DFT results

Crystal, Symmetry, Case, experiment, Theory, Result
orthorhombic Mg₃SeTe₂, "Immm, No. 71", -, -, r²SCAN50, calculated smallest direct gap 3.333 eV
tetragonal Al₂InNP₂, "I4̄m2, No. 119", +2.25% shear strain between [100] and [001], -, B3LYP, calculated smallest direct gap 1.548 eV
hexagonal Ca₄ClIN₂, "P6̄m2, No. 187", -, -, HSE06, calculated smallest direct gap 3.527 eV
orthorhombic O₄ScV, "Cmcm, No. 63", -, "O4ScV (I41/amd): optical gap 3.49 eV (77 K, lowest band of the luminescence excitation spectrum)", HISS+SOC, calculated smallest direct gap 5.391 eV
BaAg2TiF8, P2/m, at 2 GPa, -, HISS, calculated smallest direct gap 4.412 eV
rhombohedral BrCuO₂Sr₂, "R3̄m, No. 166", -, -, revTPSS, calculated smallest direct gap 2.615 eV
Ge5Si, P3m1, "+1.6% uniaxial strain along [0001], other dimensions held", -, GFN1-xTB (tight binding), calculated smallest direct gap 0.147 eV
monoclinic C₃Lu₂N₆, "C2/m, No. 12", on the lattice of Y2C3N6, -, HSE06, calculated smallest direct gap 3.893 eV
triclinic PdPtS₈Sn₂, "P1̄, No. 2", -, -, HSE06+D3(BJ), calculated smallest direct gap 1.714 eV
rhombohedral C₆Si₅Zr, "R3, No. 146", on the lattice of TiSi5C6, -, HSE06, calculated smallest direct gap 2.756 eV
AlB2N3, Cm, at 4 GPa, -, HSE06, calculated smallest direct gap 4.620 eV
tetragonal Ag₂MgS₄Sn, "P4̄2m, No. 111", -3% biaxial strain in the (001) plane, -, HSE06, "calculated smallest direct gap 1.706 eV; energy relative to the unstrained cell 7.626 meV/atom; mean in-plane stress, positive in tension -1.726 GPa"